First-principles data

According to DFT (PBE), FePd (space group P63/mmc) (-1% biaxial strain in the (0001) plane) has a magnetic moment of 1.61 μ_B/atom. Measurements on unstrained Fe0.5Pd0.5 (alloy, Fm-3m) find a saturation moment per atom of 1.604 μB. According to DFT (PBE), NiCoC2O6 (space group R-3, rhombohedral) (+1.6% (10-10) biaxial strain) has a maximum spin magnetic moment on a single atom of 2.575 μ_B, a strain energy per atom of 2.648 meV atom⁻¹ and a ⟨σ∥⟩ (tension positive) of 3.099 GPa. At the PBE+D4 level, InBSb2 (space group P-4m2) (+1% biaxial strain in the (100) plane) shows a near-Fermi-level density of states (DOS, window half-width ≈ 0.2 eV) of 0.135 states/eV per atom, a strain energy per atom of 1.833 meV atom⁻¹ and a ⟨σ∥⟩ (tension positive) of 1.020 GPa. According to PET-OMat-S+D3(BJ) (machine-learned potential), SnZnS3 (space group P3m1, trigonal) (initial symmetry: Cm (No. 8)) has a formation energy of -0.55 eV atom⁻¹. According to DFT-LDA, ZnK6S4 (space group P63mc, hexagonal) (ε_[11-20] = -1.5%, uniaxial) (remark: doubtful) has a harmonic average of the effective mass of holes over crystal directions of 1.318 m_0. According to PBE+U, V2Ir2O7 (space group Fd-3m) has an average volume per atom of 10.7 Å³ per atom. At the TPSS level, Ru6Ta5Ti (space group P2/m, monoclinic) shows a near-Fermi-level density of states (DOS, window half-width ≈ 0.4 eV) of 0.605 states/eV per atom. At the PBE+U level, MgGd2PtO6 (space group P21/c) shows a lattice parameter along the a axis of 5.416 Å, a b-axis lattice constant of 5.744 Å, a lattice parameter c of 9.452 Å and a ∠(a, c) of the conventional cell of 124.5 degrees. At the DFT (r2SCAN) level, hcp Re (space group P63/mmc) (at 15 GPa) shows an average volume per atom of 14.2 Å³ per atom. In experiments on Re (P63/mmc) at ambient pressure, the volume is 14.71 Å³/atom (diffraction). At the DFT (PBE) level, Ag3Li2 (space group I4/mmm, tetragonal) (+2.4% (001) biaxial strain) (remark: doubtful: the k-mesh, or the interpolation on it, may be too coarse) shows a near-Fermi-level density of states (DOS, window half-width ≈ 0.2 eV) of 0.283 states/eV per atom. At the DFT (PBE) level, BiNaF2Br2 (space group P4mm, tetragonal) (-1% (001) biaxial strain) (remark: without LO-TO splitting) shows a maximum zone-center phonon frequency (no LO-TO splitting) of 288 cm⁻¹. At the HSE06@PBE level, Zn5MgO6 (space group Cm, monoclinic) ([100] axis strained by -3%, remaining dimensions unchanged) shows a theoretical energy gap of 3.02 eV. According to SCAN, Na4Br3Cl (space group Pm-3m, cubic) ((001) biaxial strain, ε∥ = +2%, ε⊥ = 0) has an electron band mass of 0.35 m_0. According to SevenNet-0+D3(BJ) (machine-learned potential), TiZrBa2O6 (space group Pmm2, orthorhombic) (-3% (001) biaxial strain) has an average volume per atom of 13.9 Å³ per atom. According to DFT (PBEsol), Pd2BaAs2 (space group P4/mmm, tetragonal) has a near-Fermi-level density of states (DOS, window half-width ≈ 0.2 eV) of 0.429 states/eV per atom. At the DFT (r2SCAN) level, Al4NiAg2Ir (space group Pmm2, orthorhombic) shows a near-Fermi-level density of states (DOS, window half-width ≈ 0.2 eV) of 0.303 states/eV per atom. According to r2SCAN+D3(BJ), HfSnSSe3 (space group Pm, monoclinic) has a ρ_calc of 6.201 g/cm³, a mean NN distance of 2.613 Å, a lattice parameter along the a axis of 6.156 Å, a b-axis lattice constant of 3.733 Å, a lattice parameter c of 6.602 Å and a ∠(a, c) of the conventional cell of 91.97 degrees. According to MACE-MPA-0 (machine-learned potential), K2SbNbS6 (space group P4/m) (at 6 GPa) has an average volume per atom of 21.9 Å³ per atom. According to DFT (PBE), TaHfC2 (space group Cm, monoclinic) has a near-Fermi-level density of states (DOS, window half-width ≈ 0.4 eV) of 0.262 states/eV per atom. According to DFT (PBE), SnTiBa2O6 (space group Pmm2, orthorhombic) (6 GPa) has a maximum distance from Sn to its first-shell neighbors of 2.093 Å and a volumetric change of -4.220 %. At the Stillinger-Weber (force field) level, zinc-blende CdS (space group F-43m) (-1.5% biaxial strain in the (001) plane) shows a strain energy per atom of 4.299 meV atom⁻¹ and a ⟨σ∥⟩ (tension positive) of -1.887 GPa. According to CHGNet 0.3.0 (machine-learned potential), TiFe2PbO6 (space group R3, rhombohedral) has an average volume per atom of 12.0 Å³ per atom. At the r2SCAN+D3(BJ)-ATM level, hexagonal GaTe (space group P63/mmc, hexagonal) shows an average volume per atom of 30.7 Å³ per atom. As measured, GaTe (C2/m) has a volume of 29.94 Å³/atom (diffraction). According to DFT-LDA, SnCuInAg (space group Pm, monoclinic) (-1.2% (001) biaxial strain) has a near-Fermi-level density of states (DOS, window half-width ≈ 0.2 eV) of 0.335 states/eV per atom, a strain energy per atom of 1.475 meV atom⁻¹ and a ⟨σ∥⟩ (tension positive) of -0.987 GPa. According to DFT (PBEsol), NbSi2C3 (space group P3m1) (remark: doubtful: the average over energy may be far from the value at the Fermi level itself, and can even change the other way) has a near-Fermi-level density of states (DOS, window half-width ≈ 0.4 eV) of 0.305 states/eV per atom. At the DFT (PBEsol) level, Ta2Hf3 (space group P3m1, trigonal) shows a ρ_calc of 14.95 g/cm³, a mean NN distance of 3.023 Å, a lattice parameter along the a axis of 3.030 Å, a lattice parameter c of 25.07 Å and a mean bond length between the Hf site and its 12 nearest neighbours of 3.054 Å. At the DFT (PBEsol) level, Pb2LuAsO6 (space group P4/mmm, tetragonal) shows a formation energy of -1.64 eV atom⁻¹. According to LAK, AlGa4P5 (space group R3m, rhombohedral) ([11-20]–[1-100] shear strain: +2.25%) has an electron band mass of 0.36 m_0. At the PET-OMat-S (machine-learned potential) level, ScLi (space group P4/nmm, tetragonal) (P4/nmm-ordered, unlike-pair fraction 17%) shows a formation energy of 0.06 eV atom⁻¹. At the MEAM (force field) level, Ni3Fe2Mn (space group P2/m, monoclinic) (-2.25% (001) biaxial strain) shows a strain energy per atom of 12.42 meV atom⁻¹ and a ⟨σ∥⟩ (tension positive) of -8.032 GPa. At the GFN1-xTB (tight binding) level, rock salt VC (space group Fm-3m, cubic) shows a B0 of 213 GPa. At the DFT (PBE) level, In2AsSb (space group P-4m2) (at 4.5 GPa) shows a min. optical phonon freq. at Γ (imag. as negative) of 27.19 cm⁻¹.